DFT results

DFT (r2SCAN) gives Ge<sub>5</sub>As<sub>3</sub> in No. 221 (remark: doubtful) a density of states within about 0.2 eV of the Fermi level of 0.517 states/eV per atom.
As measured, unstrained InN (P63mc) has a volume of 15.39 Å³/atom (diffraction). SCAN predicts that B1 InN ((001) biaxial strain, ε = +1.5%) has a volume of 13 Å³ per atom.
DFT (PBE) predicts that Hf<sub>2</sub>GeSiO<sub>8</sub> in No. 65 has a lowest optical phonon at the zone centre (negative if imaginary) of 68.41 cm⁻¹.
PET-MAD-S 1.6 (machine-learned potential) gives NbRbF<sub>3</sub> in No. 221 (at 8 GPa) a volume of 15 Å³ per atom.
DFT (PBE) predicts that NiCoGeSi in No. 31 (remark: doubtful: it includes the strain energy of another functional's geometry) has a formation energy of -0.4 eV per atom.
In experiments on AlAs (F-43m), the shear modulus is 42.4 GPa and the Young's modulus is 116 GPa. DFT (r2SCAN) gives wurtzite AlAs in No. 186 a hole mass (harmonic mean over directions) of 0.328 m_e, a shear modulus (Hill average) of 44.02 GPa, a Young's modulus (Hill average) of 110.8 GPa, an elastic constant C11 of 141.1 GPa and an elastic constant C12 of 51.37 GPa.
PET-MAD-S 1.6 (machine-learned potential) gives TiSn3S7Te in R3m (+1.5% biaxial strain in the (0001) plane) a volume of 25 Å³ per atom.
DFT (PBEsol) predicts that AlGa<sub>3</sub>N<sub>4</sub> in No. 156 ((10-10) biaxial strain, ε = +1.2%) has a lattice constant c of 10.40 Å, a density of 5.356 g/cm³, a mean distance to the nearest neighbour of 1.932 Å, a shortest distance from N to its first shell of neighbours of 1.911 Å, a longest distance from N to its first shell of neighbours of 1.975 Å and a strain normal to the (10-10) plane of -0.742 %.
MACE-MPA-0 (machine-learned potential) predicts that Zn2SSe in R3m has a volume of 22 Å³ per atom.
DFT (PBE) gives SnMg<sub>4</sub>N<sub>4</sub> in No. 215 (remark: without LO-TO splitting) a highest zone-center phonon of 592 cm⁻¹.
PBE+U gives La4CuVO8 in Cmmm a volume of 14 Å³ per atom.
DFT (PBE) predicts that Ta3VC4 in C2/m has a mean distance from the V site to its 6 nearest neighbours of 2.178 Å.
PET-MAD-S 1.6 (machine-learned potential) predicts that B<sub>2</sub>AlP<sub>2</sub>As in No. 156 has an elastic constant C44 of 76.33 GPa.
rigid-ion Morse (force field) predicts that ZnMg<sub>3</sub>O<sub>4</sub> in No. 65 ((001) biaxial strain, ε = -3%) has an energy relative to the unstrained cell of 19.65 meV/atom and a mean in-plane stress, positive in tension of -11.61 GPa.
DFT (PBEsol) predicts that wurtzite AlN has an electron effective mass of 0.29 electron masses.
rVV10 predicts that Si<sub>4</sub>C<sub>3</sub>Ge in No. 156 has a lattice constant a of 3.069 Å, a lattice constant c of 13.55 Å, a density of 3.320 g/cm³ and a mean distance to the nearest neighbour of 1.969 Å.
In the lab, Ga2O3 (beta, monoclinic, C2/m) shows an electron mass of 0.28 m_e. DFT (r2SCAN) predicts that Rh2O3(II)-type Ga<sub>2</sub>O<sub>3</sub> has an electron effective mass of 0.23 electron masses.
DFT (LDA) predicts that Ge4S2SeTe in Pm (Pm order with 44% unlike pairs) (remark: doubtful: it includes the strain energy of another functional's geometry) has an energy relative to the Pm order with 22% unlike pairs of -0.551 meV/atom.
DFT (PBE) predicts that TlMn<sub>2</sub>P<sub>3</sub> in No. 187 (at 9 GPa) has a magnetic moment of 0.3 μB per atom.
HSE06@PBE gives Zn2GaAl3O8 in Cm (+1.5% biaxial strain in the (001) plane) a calculated smallest direct gap of 3.891 eV.
MACE-MPA-0 (machine-learned potential) gives Cd<sub>2</sub>CaP<sub>2</sub> in No. 164 (+1.6% strain along [11-20], no Poisson relaxation) an energy relative to the unstrained cell of 1.892 meV/atom and a uniaxial stress, positive in tension of 1.621 GPa.
rev-vdW-DF2 predicts that Ni<sub>2</sub>P<sub>2</sub>S<sub>3</sub>Se<sub>3</sub> in No. 146 has a formation energy of -0.2 eV per atom.
When ZnS (F-43m) is measured, the formation enthalpy is -203 kJ/mol, or -1.05 eV/atom (zinc blende, 298 K). DFT (LDA) predicts that zinc blende ZnS in No. 216 has a formation energy of -0.8 eV per atom.
MACE-MPA-0 (machine-learned potential) predicts that SnCuAuIn in No. 156 has a lowest optical phonon at the zone centre (negative if imaginary) of 73.87 cm⁻¹.
DFT (PBEsol) predicts that MnNbO2S2 in Pm (at 8 GPa) has a volume of 13 Å³ per atom.
PET-OMat-S (machine-learned potential) predicts that Pt2Co2GeSi3 in Pm (remark: without LO-TO splitting) has a highest zone-center phonon of 397 cm⁻¹.
Experimentally, unstrained GaIn3As4 (alloy, F-43m) has a band gap of 0.57 eV (13 K, photoluminescence). hybrid DFT (HSE06) gives GaIn<sub>3</sub>As<sub>4</sub> in No. 215 (+1.6% strain along [111], no Poisson relaxation) a calculated band gap of 0.2 eV.
Experiment gives Si (Fd-3m) a shear modulus of 66.2 GPa, a Poisson's ratio of 0.27 (298 K) and a Knoop hardness of 1100 kgf/mm² (298 K). Experiment gives Si (cubic, Fd-3m) a longitudinal speed of sound of 8.98 km/s (0 K). Experiment gives Si (phase not stated) a Young's modulus of 165 GPa (melt-infiltrated phase in composite matrix, nanoindentation). spline MEAM (force field) gives open-framework Si (Si24) in No. 63 a shear modulus (Hill average) of 47.65 GPa, a Young's modulus (Hill average) of 125.2 GPa, an energy relative to the diamond structure of 181.8 meV/atom, a Poisson's ratio (Hill average) of 0.313, a Vickers hardness (empirical estimate) of 7.195 GPa and a longitudinal speed of sound in a polycrystal of 8.888 km/s.
DFT (PBE) gives KScSn2O6 in P4/mmm an electron effective mass of 0.21 electron masses.
DFT (PBEsol) gives Cu<sub>6</sub>PtCo in No. 187 a formation energy of 0.1 eV per atom.
MACE-MPA-0+D3(BJ) (machine-learned potential) gives AlGa<sub>2</sub>LuO<sub>6</sub> in No. 8 a shear modulus (Hill average) of 74.42 GPa and a Young's modulus (Hill average) of 191.1 GPa.
GW (G0W0@PBEsol) gives AlB2N3 in Imm2 a calculated smallest direct gap of 4.827 eV.